tetragonal AuRuTa4 [P4/mmm] by PBEsol+DMFT => maximum PM-phase persistent d-shell moment 0.000 μB, largest instantaneous d-shell magnetic moment 1.495 μB, quasi-particle mass in units of the bare band mass 1.017
tetragonal GaLiS4Zn2 [I-42m], -2.4% biaxial strain in the (100) plane by HSE06 hybrid DFT => computed direct band gap 3.763 eV, E_strained − E_unstrained 6.312 meV per atom, direction-averaged in-plane stress σ_ip (positive for tension) -2.112 GPa
tetragonal As2KMg4P [P4/mmm] by GLLB-SC => hole conductivity effective mass (directional harmonic mean) 0.716 m_0
Cu6BiSn [P-6m2] by r2SCAN meta-GGA => E_form 0.13 eV atom⁻¹
monoclinic AgI6Ta [C2/m] by HSE06+D3 => crystal density 5.610 g/cc, mean distance to the closest neighbouring atom 2.767 Å, lattice parameter a 7.388 Å, b 12.52 Å, lattice constant c 7.247 Å, ∠(a, c) of the conventional cell 112.0 deg
tetragonal Al2Ru [I4/mmm] by r2SCAN meta-GGA => lattice parameter a 3.121 Å, lattice constant c 8.439 Å, crystal density 6.262 g/cc, mean distance to the closest neighbouring atom 2.584 Å, shortest Al–X distance (X in the first shell) 2.584 Å, maximum distance from Al to its first-shell neighbors 3.121 Å; vs measured: Al2Ru (Fddd): density 6.206 g/cm³ (X-ray)
hexagonal F6Mg2Sn [P-62m], +1% uniaxial strain along [0001] by DFT-LDA => E_strained − E_unstrained 0.289 meV per atom, uniaxial normal stress (compression negative) 0.873 GPa
tetragonal Ga4PdSc5 [P4/mmm] by HSE06 hybrid DFT => atomic volume 18.7 Å³/atom
orthorhombic Al2HfN2V [Amm2] by HSE06 hybrid DFT => E_form -0.48 eV atom⁻¹
trigonal CdO8Zn7 [P3m1], +1% biaxial strain in the (11-20) plane by HSE06 hybrid DFT => strain along the (11-20) plane normal -1.071 %
tetragonal NiPd2Sn [P4/mmm] by PBEsol+SOC => electronic density of states near the Fermi level (within about 0.2 eV) 0.480 states/eV per atom
VRe [R-3m] by r2SCAN meta-GGA => E_form -0.01 eV atom⁻¹
tetragonal Ca2CrIO3 [P4/nmm] by r²SCAN+rVV10 => computed band-gap energy 1.79 eV
monoclinic Br12OsS2 [C2/m] by r²SCAN+rVV10 => largest atomic spin magnetic moment 1.492 μB
orthorhombic BiFNbO7Ta [Amm2] by r2SCAN meta-GGA => crystal density 7.285 g/cc, mean distance to the closest neighbouring atom 2.013 Å, lattice parameter a 3.889 Å, b 6.468 Å, lattice constant c 11.13 Å, average distance from the Bi site to its 6 nearest neighbors 2.059 Å
Hf6VSb2 [P-62m], at 6 GPa by LAK => electronic density of states near the Fermi level (within about 0.2 eV) 0.663 states/eV per atom
trigonal Au5In2Sb2 [P-3m1] by MS-B86bl => E_form -0.10 eV atom⁻¹
trigonal CoIr2PdSi2 [P3m1] by HISS => electronic density of states near the Fermi level (within about 0.4 eV) 0.269 states/eV per atom, spin polarization ratio near the Fermi energy -8.61 %, largest atomic spin magnetic moment 2.275 μB
trigonal CMo2NNb2 [P3m1] by OFR2 => E_form -0.48 eV atom⁻¹
rhombohedral Bi2KNbO6 [R3] by TASK => 50th-percentile optical transition energy 7.168 eV
Rh3Ru5 [P2/m], at 6 GPa by r2SCAN meta-GGA => electronic density of states near the Fermi level (within about 0.2 eV) 0.926 states/eV per atom
rock-salt tin antimonide [Fm-3m] by vdW-DF-C09 => atomic volume 29.1 Å³/atom; vs measured: volume 28.79 Å³/atom (diffraction)
rhombohedral AlCu2O8Sc3 [R-3m] by SevenNet-l3i5 (machine-learned potential) => lowest zone-center optical phonon frequency (negative if imaginary) -52.20 1/cm
cubic AlCr [Fd-3m], -1.5% biaxial strain in the (110) plane by rMS-RPBEl => atomic volume 13.4 Å³/atom
tetragonal Ta4WZr3 [P4/mmm] by r²SCAN-L => electronic density of states near the Fermi level (within about 0.2 eV) 1.594 states/eV per atom
hexagonal LaSbZn [P6_3/mmc] by DFT (PBEsol) => E_form -0.74 eV atom⁻¹
rhombohedral Ag2Cl6Te [R-3], -1% biaxial strain in the (11-20) plane by vdW-DF-C09 => computed direct band gap 2.452 eV
hexagonal dilithium peroxide, -4.5% biaxial strain in the (10-10) plane by QSGW => computed direct band gap 7.786 eV; vs measured: unstrained LiO (P63/mmc): optical gap 3.0 eV (powder, 295 K, UV/Vis diffuse reflectance)
monoclinic CrRh6Ru2 [C2/m] by SevenNet-0 (machine-learned potential) (remark: without LO-TO splitting) => ω_max(Γ) 232 1/cm
tetragonal Co4STe3 [P4mm] by DFT-LDA (remark: doubtful: it includes the strain energy of another functional's geometry) => E_form -0.27 eV atom⁻¹
RuNi2Pt2Pd [P4/mmm], +2% biaxial strain in the (001) plane by DFT-LDA => net spin moment 0.19 μB per atom
tetragonal SnTaTi2 [P4_2/mmc], +1% biaxial strain in the (001) plane by r²SCAN+SOC => atomic volume 18.3 Å³/atom